| Compound | Symmetry | Case | Functional | V/N [Å³ per atom] | measured |
|---|---|---|---|---|---|
| hexagonal lanthanum chloride | P6_3/m, #176 | - | GGA-PBE | 27.4 | - |
| SrHfBi2Sb2 | Aem2, #39 | -1.5% (100) biaxial strain | PET-MAD-S 1.6 (machine-learned potential) | 29.6 | - |
| Hf2ZrGeO8 | P2 | - | MACE-MPA-0 (machine-learned potential) | 13.5 | - |
| HfSn | R-3m, #166 | - | WC | 21.9 | HfSn (P213): volume = 21.88 Å³/atom (diffraction) |
| PtTiSi2 | Pmn2_1, #31 | - | GGA-PBEsol | 15.1 | - |
| BST50 | Cm, #8 | - | r2SCAN meta-GGA | 12.5 | - |
| MnFePt2 | P4/mmm, #123 | - | GGA-PBEsol | 13.6 | - |
| wurtzite zinc sulfide | - | -2.4% (0001) biaxial strain | MACE-MPA-0 (machine-learned potential) | 19.6 | unstrained ZnS (P63mc): volume = 19.81 Å³/atom (diffraction) |
| zinc-blende AlAs | F-43m | -0.75% biaxial strain in the (001) plane | PET-OMat-S+D3(BJ) (machine-learned potential) | 22.6 | unstrained AlAs (F-43m): volume = 22.67 Å³/atom (diffraction) |
| Mo3Ir | Pmm2 | - | GGA-PBE | 15.5 | - |
| Cs2LiInI6 | P4/mmm, #123 | - | CHGNet 0.3.0 (machine-learned potential) | 45.9 | - |
| Cu2CoAuP2 | Pmn2_1, #31 | - | GGA-PBE | 14.4 | - |